Computed values

ordered Cd0.75Mg0.25S0.5Se0.5 (space group P3m1, trigonal) was studied in RPBE, where its elastic modulus C13 equals 32.83 GPa, its elastic modulus C33 equals 74.42 GPa and its elastic modulus C44 equals 13.01 GPa.
2H-WSe2 (space group P63/mmc, hexagonal) was studied in rev-vdW-DF2, where its elastic modulus C13 equals 11.65 GPa, its elastic modulus C33 equals 49.31 GPa, its elastic modulus C44 equals 15.05 GPa and its Hill-averaged Poisson ratio equals 0.213. When WSe2 (2H, P63/mmc) is measured, the C33 is 52.1 GPa (few layers, 300 K, Raman spectroscopy with linear chain analysis) and the C44 is 18.6 GPa (few layers, 300 K, Raman spectroscopy with linear chain analysis).
ThFe4Al8 (space group I4/mmm, tetragonal) was studied in DFT-PBEsol, where its elastic modulus C13 equals 55.86 GPa, its elastic modulus C33 equals 303.8 GPa, its elastic modulus C44 equals 75.60 GPa, its maximum atom-resolved spin moment equals 1.376 μB, its Hill-averaged Poisson ratio equals 0.221 and its polycrystalline longitudinal sound velocity equals 6.654 km s⁻¹. As measured, ThFe4Al8 (I4/mmm) has an ordered moment of 1 μB (powder, for Fe, 1.5 K, neutron diffraction).
Fe4RhCo3 (space group P4/mmm, tetragonal) was studied in DFT-PBEsol, where its elastic modulus C13 equals 191.0 GPa, its elastic modulus C33 equals 281.9 GPa, its elastic modulus C44 equals 139.4 GPa and its maximum atom-resolved spin moment equals 2.824 μB.
ZrTaSi2 (space group R-3m, rhombohedral) was studied in DFT-PBE, where its elastic modulus C13 equals 117.0 GPa, its elastic modulus C33 equals 169.1 GPa, its elastic modulus C44 equals 102.7 GPa, its unscreened plasma energy averaged over polarisation directions equals 4.333 eV, its free-carrier plasma energy in the ab plane equals 4.359 eV and its unscreened plasma frequency along c equals 4.280 eV.
PtAl2 (space group I4/mmm, tetragonal) was studied in DFT-r2SCAN, where its elastic modulus C13 equals 95.14 GPa, its elastic modulus C33 equals 377.7 GPa, its elastic modulus C44 equals 104.8 GPa and its Hill-averaged Poisson ratio equals 0.374.
TiSi3C4 (space group P-4m2) was studied in DFT-PBEsol, where its elastic modulus C13 equals 138.3 GPa, its elastic modulus C33 equals 342.9 GPa, its elastic modulus C44 equals 74.87 GPa, its Hill-averaged Poisson ratio equals 0.299, its polycrystalline longitudinal sound velocity equals 9.854 km s⁻¹ and its polycrystalline transverse sound velocity equals 5.272 km s⁻¹.
Cd2AsBr (space group P3m1, trigonal) (at the lattice parameters of Cd2AsI) was studied in PBE+D3(BJ) (remark: doubtful), where its elastic modulus C13 equals 2.99 GPa, its elastic modulus C33 equals 9.16 GPa and its elastic modulus C44 equals 3.19 GPa.
Within DFT-r2SCAN, TaTiC2 (space group P4/mmm) is found to have an elastic modulus C13 of 137.6 GPa, an elastic modulus C33 of 641.1 GPa, an elastic modulus C44 of 205.6 GPa, a Hill-averaged Poisson ratio of 0.204, a polycrystalline longitudinal sound velocity of 7.846 km s⁻¹ and a polycrystalline transverse sound velocity of 4.785 km s⁻¹.
CrN (space group P-6m2) was studied in DFT-PBE, where its elastic modulus C13 equals 149.0 GPa, its elastic modulus C33 equals 934.3 GPa, its elastic modulus C44 equals 169.1 GPa, its Hill-averaged Poisson ratio equals 0.233, its polycrystalline longitudinal sound velocity equals 9.873 km s⁻¹ and its polycrystalline transverse sound velocity equals 5.827 km s⁻¹. Experimentally, CrN (Fm-3m) has a Poisson's ratio of 0.22 (film).
Within DFT-PBEsol, TiCuAl (space group I4mm, tetragonal) is found to have an elastic modulus C13 of 110.3 GPa, an elastic modulus C33 of 182.1 GPa, an elastic modulus C44 of 111.2 GPa, an unscreened plasma energy averaged over polarisation directions of 3.780 eV, a free-carrier plasma energy in the ab plane of 3.576 eV and an unscreened plasma frequency along c of 4.160 eV.
Within DFT-PBEsol, ScInN2 (space group R-3m) is found to have an elastic modulus C13 of 102.2 GPa, an elastic modulus C33 of 358.8 GPa and an elastic modulus C44 of 85.83 GPa.
Within r2SCAN+rVV10, PtSeTe (space group P3m1, trigonal) is found to have an elastic modulus C13 of 35.74 GPa, an elastic modulus C33 of 44.24 GPa, an elastic modulus C44 of 31.04 GPa, a Hill-averaged Poisson ratio of 0.253, a polycrystalline longitudinal sound velocity of 3.251 km s⁻¹ and a polycrystalline transverse sound velocity of 1.870 km s⁻¹.
Within DFT (LDA), CuZn2AlSe4 (space group I-42m) is found to have an elastic modulus C13 of 61.49 GPa, an elastic modulus C33 of 101.0 GPa, an elastic modulus C44 of 43.77 GPa, a Hill-averaged Poisson ratio of 0.313, a polycrystalline longitudinal sound velocity of 4.732 km s⁻¹ and a polycrystalline transverse sound velocity of 2.471 km s⁻¹.
YAlN2 (space group R-3m) was studied in DFT (LDA), where its elastic modulus C13 equals 102.0 GPa, its elastic modulus C33 equals 434.2 GPa and its elastic modulus C44 equals 112.7 GPa.
ordered Sc0.5Al0.5BN2 (space group P-42m, tetragonal) was studied in DFT-PBEsol, where its elastic modulus C13 equals 167.0 GPa, its elastic modulus C33 equals 454.4 GPa and its elastic modulus C44 equals 35.12 GPa.